First-principles data

Y3Cu3Al2In (Amm2) was studied in PET-OMat-S (machine-learned potential), where its ΔHf equals -0.45 eV atom⁻¹.
Within DFT-PBEsol, a (100) slab of Sr4Sb2N (#139) (film thickness 5.0 Å) is found to have a work function φ of 3.39 eV.
NiCoB2 (#38) was studied in DFT-r2SCAN, where its near-Fermi-level density of states (DOS, window half-width ≈ 0.4 eV) equals 0.446 states/eV per atom and its mixing energy relative to CoB and NiB in the Cmcm structure equals 7.004 meV atom⁻¹.
A (100) slab of Ag2MgGeS4 (#82) (film thickness 8.5 Å) was studied in DFT (LDA) (remark: doubtful: it includes the strain energy of another functional's geometry), where its surface energy σ equals 0.71 J m-2.
A substitutional nickel impurity at the platinum site (Ni_Pt) in Pd6Pt2V (#69) (1 out of 6) was studied in DFT-r2SCAN (remark: doubtful), where its near-Fermi-level density of states (DOS, window half-width ≈ 0.4 eV) equals 0.991 states/eV per atom, its spin polarisation near the Fermi level equals -16.51 %, its total magnetic moment per cell equals 1.314 Bohr magnetons and its maximum spin magnetic moment on a single atom equals 1.016 Bohr magnetons.
Sn2PbK2Se4 (#12) was studied in DFT-r2SCAN, where its a-axis lattice constant equals 17.73 Å, its unit-cell parameter b equals 4.195 Å and its c-axis length equals 8.626 Å.
Neutral indium on the rhodium site (In_Rh) in InCu2Rh (#119) (vs. pure elements, 32 atoms/cell) was studied in PET-OMAD-S (machine-learned potential), where its formation enthalpy equals 1.35 eV.
A neutral oxygen vacancy (V_O) (site 1 of 4) in SnZnGe2O7 (#5) (supercell of 33 atoms) was studied in DFT-HSE06, where its calculated largest eigenvalue gap in the neighborhood of the Fermi level equals 3.382 eV and its calculated HOMO-LUMO gap equals 3.382 eV.
A substitutional indium impurity at the magnesium site (In_Mg) in half-Heusler NiMgSb (1 out of 8) was studied in optB88-vdW, where its near-Fermi-level density of states (DOS, window half-width ≈ 0.4 eV) equals 0.459 states/eV per atom.
Mn substituting for Hg in cinnabar-type HgSe (P3221) (1 in 12) was studied in sX-LDA, where its calculated largest eigenvalue gap in the neighborhood of the Fermi level equals 1.025 eV, its calculated HOMO-LUMO gap equals 1.025 eV, its total magnetic moment per cell equals 5 Bohr magnetons and its maximum spin magnetic moment on a single atom equals 4.694 Bohr magnetons. Experimentally, undoped HgSe (F-43m) has a band gap of 0.0 eV (zero-gap material).
Within PET-OMat-S (machine-learned potential), Sr3Au4Cu2 (C2/m) is found to have a bulk modulus B0 of 49 GPa.
Within DFT (LDA), a neutral magnesium vacancy (V_Mg) (site 4 of 5) in anti-B-sesquioxide-type Mg3N2 (#12) (supercell of 45 atoms) (remark: doubtful: the moment doesn't fit the electron count, so bands are partly filled on this k-mesh) is found to have a calculated largest eigenvalue gap in the neighborhood of the Fermi level of 1.556 eV and a calculated HOMO-LUMO gap of 0.000 eV. In experiments on undoped Mg3N2 (Ia-3), the band gap is 2.8 eV.
RhAg2Cl6 (#148) was studied in r2SCAN+D3(BJ), where its a-axis lattice constant equals 6.521 Å and its c-axis length equals 16.32 Å.
Within PBEsol+U+SOC, a (010) slab of InMoO4 (#65) (film thickness 6.8 Å) is found to have a net spin moment of 0.16 μB/atom.
Neutral selenium on the tellurium site (Se_Te) (site 5 of 6) in Zn7SeTe6 (#160) (vs. pure elements, 42 atoms/cell) was studied in optB88-vdW (remark: doubtful: it includes the strain energy of another functional's geometry), where its formation enthalpy equals -0.69 eV.
A neutral oxygen vacancy (V_O) (site 1 of 8) in Fe4La3CaO12 (#6) (vs. pure elements, 40 atoms/cell) was studied in DFT-HSE06 (remark: doubtful: it includes the strain energy of another functional's geometry), where its formation enthalpy equals 1.67 eV.
Within DFT-r2SCAN, chalcopyrite GaAgTe2 is found to have a calculated largest eigenvalue gap in the neighborhood of the Fermi level of 0.744 eV and a calculated HOMO-LUMO gap of 0.744 eV. As measured, GaAgTe2 (I-42d) has a band gap of 1.32 eV (chalcopyrite, 298 K, direct).
CoCr4InSe8 (#119) was studied in DFT-HSE06, where its near-Fermi-level density of states (DOS, window half-width ≈ 0.4 eV) equals 0.256 states/eV per atom, its spin polarisation near the Fermi level equals 89.74 % and its maximum spin magnetic moment on a single atom equals 3.271 Bohr magnetons.
Within DFT-PBEsol, a (11-20) slab of ZnCd3STe3 (#160) (film thickness 8.8 Å) is found to have a calculated E_gap of 1.47 eV.
Sb substituting for Se in AgSe2NbO7 (Cmcm) (1 in 8) was studied in rVV10, where its total magnetic moment per cell equals 1 Bohr magnetons and its maximum spin magnetic moment on a single atom equals 0.226 Bohr magnetons.
AuPd6Ba2B (#166) was studied in r2SCAN+rVV10, where its near-Fermi-level density of states (DOS, window half-width ≈ 0.4 eV) equals 0.245 states/eV per atom.
Within DFT-PBEsol, a (010) slab of BiMnCuSe3 (#11) (film thickness 3.9 Å) (remark: not the ground state) is found to have a net spin moment of 0.83 μB/atom.
Within DFT-PBEsol, Pt2V3Nb3 (#155) is found to have a C33 of 316.5 GPa, a C44 of 112.0 GPa, a Poisson's ratio (Voigt–Reuss–Hill average) of 0.322, a polycrystalline longitudinal sound velocity of 5.583 km s⁻¹, a transverse sound velocity vt of the polycrystalline aggregate of 2.862 km s⁻¹ and a Debye temperature from elastic wave velocities of 385.1 K.
Within rVV10, a sheet of TaHf2S5Te (#8) (number of layers: 1) is found to have a near-Fermi-level density of states (DOS, window half-width ≈ 0.2 eV) of 0.379 states/eV per atom.